How well do first-principles methods describe Eu5Cd2Sb5O (Cmcm)?

Volume. Calculations give 27.82 Å³/atom with r²SCAN+rVV10. In the lab it is 29.04 Å³/atom (120 K, diffraction).